[hybrid DFT (HSE06)] orthorhombic Pd3Fe2Mn2 (space group Imm2): net moment = 2.05 μB per atom
[DFT-PBEsol] Ta3Sn (space group Pm-3n): density of states within about 0.2 eV of the Fermi level = 1.189 states/eV per atom
[r²SCAN+rVV10+SOC] trigonal AlAu6La2 (space group P-3m1): density of states within about 0.2 eV of the Fermi level = 0.417 states/eV per atom
[DFT (r2SCAN)] orthorhombic Sn3GaIn2Ag2 (space group C222), +2% biaxial strain parallel to (100): volume = 23.8 Å³ per atom
[PET-MAD-S 1.6 (machine-learned potential)] Tl2Te5 (space group C2/m): lowest optical phonon at the zone centre (negative if imaginary) = 22.48 cm⁻¹
[DFT (r2SCAN)] RuNiAu5Al (space group Pmm2), on the lattice of RuNiCu5Al: density of states within about 0.2 eV of the Fermi level = 0.588 states/eV per atom
[DFT-PBEsol] tetragonal Ir2MnTa (space group P4/mmm), magnetic ordering: UUD: mean distance to the nearest neighbour = 2.701 Å
[DFT-PBEsol] CsRbZnFeH6 (space group P3m1): volume = 14.4 Å³ per atom
[DFT (LDA)] tetragonal Al8Ru2Ni3Rh3 (space group P4/mmm), +1% biaxial strain parallel to (001): density of states within about 0.4 eV of the Fermi level = 0.351 states/eV per atom
[SevenNet-l3i5 (machine-learned potential)] tetragonal ZnFe3Hf4 (space group P4/mmm): energy of formation = -0.37 eV per atom
[DFT (r2SCAN)] Mn3Al2Si (space group Cmmm): lattice constant a = 3.760 Å, lattice constant b = 11.26 Å, lattice constant c = 3.604 Å, density = 5.373 g/cm³, mean distance to the nearest neighbour = 2.584 Å
[hybrid DFT (HSE06)] monoclinic In2ZnCu2Se5 (space group Cm): computed band gap = 0.77 eV
[DFT-PBEsol] tetragonal Ga5CoFe4 (space group P4/mmm): net moment = 0.24 μB per atom
[HSE06+D3] trigonal W2Mo2S7Te (space group P3m1), +0.8% [11-20] uniaxial strain: mean electron mass = 0.38 electron masses
[DFT (r2SCAN)] trigonal Ni9FeMn2 (space group P-3m1): volume = 11.1 Å³ per atom
[r²SCAN+D3(BJ)] triclinic C32H34N2O2S2 (space group P-1), under an applied pressure of 1.5 GPa: lattice constant c = 15.41 Å, density = 1.533 g/cm³, mean distance to the nearest neighbour = 1.163 Å, shortest distance from N to its first shell of neighbours = 1.380 Å, longest distance from N to its first shell of neighbours = 1.444 Å, change in volume = -8.874 % [measured: C32H34N2O2S2 (P-1): a = 5.055, b = 8.317, c = 16.473 Å (single crystal, 173 K, single-crystal X-ray diffraction, on the paper's own axes)]
[DFT-PBEsol] In4GaAs5 (space group I-4): energy of formation = -0.22 eV per atom
[HSEsol] AlSe2 (space group P1): computed smallest direct gap = 2.135 eV
[DFT-PBEsol] trigonal BeCdPb2S4 (space group P3m1): lowest optical phonon at the zone centre (negative if imaginary) = -30.89 cm⁻¹
[DFT-PBEsol] Cu2Cd3Sn (space group Cmmm): volume = 18.1 Å³ per atom
[DFT (LDA)] Lu3PbC (space group Pm-3m), on the lattice of Lu3SnC: density of states within about 0.2 eV of the Fermi level = 0.388 states/eV per atom
[DFT (r2SCAN)] orthorhombic ordered Ta3W0.5Mo0.5 (space group Fmmm): density of states within about 0.4 eV of the Fermi level = 1.053 states/eV per atom
[DFT (r2SCAN)] tetragonal Cd3Pb2SeTe4 (space group I4mm): density of states within about 0.2 eV of the Fermi level = 0.188 states/eV per atom
[r²SCAN+D3(BJ)] monoclinic C7H8N4S (space group P21), -3% biaxial strain parallel to (001): energy relative to the unstrained cell = 1.654 meV/atom, mean in-plane stress, positive in tension = -1.026 GPa